Simulation summary

Within r2SCAN meta-GGA, KLaTi2O6 (C2/m) (+1% uniaxial strain parallel to [010]) is found to have a volume of 17 Å³/atom.

Within r2SCAN meta-GGA, ZrV4W (F-43m) is found to have a volume of 15 Å³/atom.

Within r2SCAN meta-GGA, Al5Ga (C2) is found to have a volume of 23 Å³/atom.

Within GFN1-xTB (tight binding), NbMoSSe3 (P3m1) (remark: doubtful: it relaxed to a cell whose proportions differ from the given one's by over 8%; without LO-TO splitting) is found to have a highest zone-center phonon frequency of 350 cm-1.

Within OFR2, ordered Hf0.5Zr0.5S1.5Te0.5 (P3m1) (+1.5% biaxial (0001) strain at constant perpendicular cell length) is found to have a density of states within about 0.2 eV of the Fermi level of 0.193 states/eV per atom.

Within AM05, FeMn3B2 (Fmm2) is found to have a calculated band gap of 0.0 eV.

Within DFT (PBEsol), Na5CuO2Te (P4/mmm) is found to have a formation energy of -1.1 eV/atom.

Within MACE-MPA-0 (machine-learned potential), Eu2BiSb2 (Immm) is found to have a formation energy of -0.8 eV/atom.

LuZrTi2P2 (I4mm) (biaxially strained by +1.5% in the (001) plane) was studied in HSE06 hybrid DFT, where its calculated band gap equals 0.0 eV.

SrLuCo4Ge4 (Cmmm) was studied in optB86b-vdW, where its density of states within about 0.4 eV of the Fermi level equals 0.675 states/eV per atom.

ordered Ti0.5Hf0.5Ga0.5Al0.5 (Pmmm) (with the lattice vectors of TiNbGaAl) was studied in DFT (PBEsol), where its calculated band gap equals 0.0 eV.

Within MACE-MPA-0 (machine-learned potential), Cs2SiP2 (Ibam) is found to have a volume of 33 Å³/atom. In experiments on it, the volume is 32.66 Å³/atom (diffraction).

Within rVV10, As2SnSe5 (P1) is found to have a lowest optical phonon at the zone centre (negative if imaginary) of 42.61 cm⁻¹.

In5AlP4As2 (P3m1) was studied in PET-OMat-S (machine-learned potential), where its lowest optical phonon at the zone centre (negative if imaginary) equals 32.16 cm⁻¹.

Within HSE06 hybrid DFT, Zn2GeSiN4 (I-4) (-3% biaxial strain in the (001) plane) is found to have a calculated smallest direct gap of 4.283 eV.

YNi3Cu2 (P6/mmm) was studied in PBEsol+DMFT, where its largest lasting moment of a d shell in the paramagnet equals 0.112 μB, its largest instantaneous moment of a d shell equals 1.000 μB and its mass enhancement of the quasiparticles equals 1.477.

Within r2SCAN meta-GGA, K2PbSnCl6 (R3) (remark: without LO-TO splitting) is found to have a highest zone-center phonon frequency of 241 cm-1.

Zr2TiAl (Fm-3m) was studied in RPA@PBEsol (remark: doubtful: it includes the strain energy of another functional's geometry), where its formation energy equals -0.1 eV/atom.

Within DFT (PBEsol), Be2CdS2Se (Cmc2_1) is found to have a formation energy of -0.9 eV/atom.

Within r2SCAN meta-GGA, chalcopyrite CuGaSe2 (I-42d) (+2.25% biaxial strain in the (110) plane, other dimensions held) is found to have a mean distance to the nearest neighbour of 2.445 Å, a shortest distance from Se to its first shell of neighbours of 2.440 Å and a longest distance from Se to its first shell of neighbours of 2.471 Å.

Within WC, La3CuAl3Ge2 (P-62m) is found to have a density of states within about 0.2 eV of the Fermi level of 0.541 states/eV per atom.

cubic perovskite CsCaBr3 (Pm-3m) (+1% uniaxial strain along [001], other dimensions held) was studied in r2SCAN+D3(BJ), where its calculated smallest direct gap equals 5.485 eV.

Ti2TaW3 (P3m1) was studied in DFT (PBEsol), where its phonon-limited resistivity at 300 K equals 18 μΩ cm.

Within vdW-DF3-opt2, Hf4Ga3Si5 (Cm) is found to have a formation energy of -0.5 eV/atom.

ordered AlAs0.6Sb0.4 (R3m) was studied in AM05 (remark: doubtful: it includes the strain energy of another functional's geometry), where its formation energy equals -0.2 eV/atom.

Within HISS, PtTeSe (P3m1) (remark: doubtful: it relaxed to a cell whose proportions differ from the given one's by over 8%) is found to have a calculated smallest direct gap of 1.328 eV.

Within HSE06 hybrid DFT, marcasite FeTe2 (Pnnm) is found to have a calculated band gap of 1.1 eV. When it is measured, the band gap is 0.92 eV (thermal gap).

Within r2SCAN meta-GGA, SnTaGe2 (Pmc2_1) is found to have a lowest optical phonon at the zone centre (negative if imaginary) of 19.17 cm⁻¹.

Within DFT-LDA, Ti2CoIn (F-43m) (remark: without LO-TO splitting) is found to have a highest zone-center phonon frequency of 264 cm-1.

Within r2SCAN+rVV10, YCuSnSe2S (Cc) (+2.4% biaxial strain in the (100) plane) is found to have a calculated smallest direct gap of 1.567 eV.

Ta2W4Mo (R-3m) (uniaxial [0001] strain of +1.6%, laterally clamped) was studied in DFT (PBEsol) (remark: without LO-TO splitting), where its highest zone-center phonon frequency equals 233 cm-1.

Within r2SCAN meta-GGA, BaCuZnAl (R3m) is found to have a volume of 24 Å³/atom.